HSE12 predicts that half-Heusler PdSbSc (+1.5% biaxial strain in the (001) plane, other dimensions held) has a calculated minimum vertical band gap of 1.464 eV. r²SCAN+D3(BJ) gives F₄O₂Rb₂Te (I4/m) (-2.4% uniaxial strain along [001]) a calculated minimum vertical band gap of 4.058 eV. HSE12s gives LiPtTaZn (F4̄3m) a calculated minimum vertical band gap of 1.757 eV. GW (G0W0 from r²SCAN) predicts that chalcopyrite BeSiAs2 (I-42d) has a calculated minimum vertical band gap of 1.657 eV. evGW0@r²SCAN gives BeCdO2 (I-42d) (at 12 GPa) a calculated minimum vertical band gap of 3.594 eV. vdW-DF2 gives CsH₆LuRu (F4̄3m) a calculated minimum vertical band gap of 1.971 eV. HSE06 gives beta-HgS (F-43m) (+0.5% uniaxial strain along [001]) a calculated minimum vertical band gap of 0.403 eV, a strain energy E_s of 0.416 meV per atom and an applied uniaxial stress (σ > 0 for tension) of 0.240 GPa. In experiments on HgS (F-43m), the optical gap is 0.54 eV (film, absorption edge from transmission and reflection). HSE06 predicts that BaPb₂S₃ (Immm) has a calculated minimum vertical band gap of 2.267 eV. HSE06 gives HfZr2SiO8 (P-42m) a calculated minimum vertical band gap of 5.551 eV. r2SCAN predicts that CdCN2 (R-3m) (-1% biaxial strain in the (0001) plane) has a calculated minimum vertical band gap of 2.843 eV. LDA predicts that Al₃InSb₄ (I4̄2m) has a calculated minimum vertical band gap of 0.786 eV. LDA gives Al₃RhS₆ (R3̄) (+1.6% uniaxial strain along [0001]) a calculated minimum vertical band gap of 0.959 eV. r2SCAN gives C₂Sr-I (+0.5% biaxial strain in the (100) plane) a calculated minimum vertical band gap of 2.799 eV. HSE06 predicts that Se₂Sn (P2₁) has a calculated minimum vertical band gap of 1.905 eV. In the lab, Se2Sn (CdI2 type, P-3m1) shows a smallest direct gap of 1.62 eV (single crystal, 300 K, forbidden direct transitions, optical absorption edge). PBEsol gives rock-salt BaTe a calculated minimum vertical band gap of 1.786 eV. SG4 gives GeO₄Ti (I4̄m2) (-3.6% biaxial strain in the (110) plane) a calculated minimum vertical band gap of 2.530 eV. BEEF-vdW gives HfTiRuPtSb2 (Cc) (+2.4% uniaxial strain along [010]) a calculated minimum vertical band gap of 0.860 eV. TASK predicts that Pb₃SeSn₂Te₄ (I4mm) has a calculated minimum vertical band gap of 0.895 eV. HSE06 gives Co2SbAsS2 (P21) (+2% uniaxial strain along [001]) a calculated minimum vertical band gap of 1.796 eV, a strain energy E_s of 5.419 meV per atom and an applied uniaxial stress (σ > 0 for tension) of 5.543 GPa. GW (G0W0 from PBE) predicts that CuRb₅Sb₂ (R3̄m) has a calculated minimum vertical band gap of 1.537 eV. B1WC gives Al₄P₃Sb (Amm2) a calculated minimum vertical band gap of 1.233 eV. GW (G0W0 from r²SCAN) gives Ga₃InN₄ (R3m) (+2.25% shear strain between [1-100] and [11-20]) a calculated minimum vertical band gap of 1.583 eV. Measurements on Ga3InN4 (alloy, P63mc) find a band gap of 2.55 eV (film, 105 nm, 295 K, optical transmission). PBEsol predicts that K₂O₄PbZn (P2/m) has a calculated minimum vertical band gap of 1.153 eV. B3PW91 gives CdHg₂STe₃Zn (Amm2) (-1.6% biaxial strain in the (001) plane) a calculated minimum vertical band gap of 0.992 eV.